{"compound": "Zr4CN3", "space_group": "R-3m, no. 166", "system": "under 9 GPa", "method": "AM05", "DOS near E_F (about ±0.2 eV) [states/eV per atom]": 0.296}
{"compound": "ScGeSbTe4", "space_group": "R3m, no. 160", "method": "LDA", "DOS near E_F (about ±0.2 eV) [states/eV per atom]": 0.122, "Voigt–Reuss–Hill shear modulus [GPa]": 27.66, "Hill Young's modulus E_H [GPa]": 68.42, "C11 [GPa]": 84.03, "C12 [GPa]": 23.45, "C13 [GPa]": 29.11}
{"compound": "B19 AuTi", "space_group": "Pmma, no. 51", "method": "LDA", "DOS near E_F (about ±0.2 eV) [states/eV per atom]": 1.174, "Fermi-surface average of v_F [10⁵ m/s]": 2.759, "spin polarisation in the vicinity of the Fermi level [%]": 2.21, "largest on-site spin moment [Bohr magnetons]": 0.176, "measured": "ordered moment 0.15 μB (orthorhombic Pmma, for Ti, neutron diffraction)"}
{"compound": "Ga3Al2N4Sb", "space_group": "Cm", "method": "HSE", "DOS near E_F (about ±0.2 eV) [states/eV per atom]": 0.105}
{"compound": "In4ScLa", "space_group": "P6/mmm, no. 191", "method": "r2SCAN+SOC", "remark": "doubtful", "DOS near E_F (about ±0.2 eV) [states/eV per atom]": 0.419}
{"compound": "Nb3C", "space_group": "Cmcm, no. 63", "method": "HSE12s", "DOS near E_F (about ±0.2 eV) [states/eV per atom]": 0.369}
{"compound": "Ti2Se3", "space_group": "R-3c, no. 167", "system": "biaxial ε_∥ = -0.5%, (0001) plane", "method": "GFN1-xTB (tight binding)", "DOS near E_F (about ±0.2 eV) [states/eV per atom]": 3.981, "strain energy E_s [meV/atom]": 0.251, "direction-averaged in-plane stress σ_ip (positive for tension) [GPa]": -0.526}
{"compound": "CrV4", "space_group": "R-3m, no. 166", "method": "r2SCAN+rVV10", "DOS near E_F (about ±0.2 eV) [states/eV per atom]": 1.302}